Calculated properties

When W2Ru3Al3 (#187) is calculated with MS2, the computed band gap is 0.00 eV.
When NaNCO (#63) is calculated with vdW-DF3-opt2, the cell volume per atom is 14.1 Å^3/atom.
When Na2InGaS4 (#82) (same cell size and shape as Na2InGaSe4) is calculated with r²SCAN+D3(BJ), the computed band gap is 2.43 eV.
In the lab, unstrained BaNiO3 (P63/mmc) shows a volume of 13.20 Å³/atom (diffraction). When 2H-BaNiO3 (#194) (under biaxial strain of +1.5% in the (10-10) plane) is calculated with PBEsol, the cell volume per atom is 13.2 Å^3/atom.
When Mg2LaAs2 (#164) is calculated with PBEsol, the softest optical mode frequency at q = 0 (negative if unstable) is 118.8 1/cm.
When Mg3Au2Zn (#65) is calculated with PBEsol, the electronic DOS in a window of about ±0.2 eV centered on the Fermi energy is 0.284 states/eV per atom, the direction-averaged Drude plasma frequency is 7.890 eV and the mean ρ0 × λ over crystal directions is 9.942 10⁻¹⁶ Ω m².
We ran r2SCAN on MnPt (#51) (remark: not the ground state; doubtful) and found that its softest optical mode frequency at q = 0 (negative if unstable) is 39.88 1/cm.
When KAu2P2 (#139) is calculated with BEEF-vdW, the formation energy is -0.12 eV/atom.
When Pd2Ni2GeSi (P4mm) is calculated with RPA@PBEsol (remark: doubtful: it includes the strain energy of another functional's geometry), the formation energy is -0.53 eV/atom.
We ran SCAN on LiZrNO (#187) and found that its direction-averaged hole mass mh (harmonic mean) is 1.255 m_0.
When ScAlN2 (C2/m) is calculated with PBEsol, the formation energy is -1.62 eV/atom.
We ran LDA on Y2TiAl9 (P-3m1) and found that its cell volume per atom is 17.1 Å^3/atom.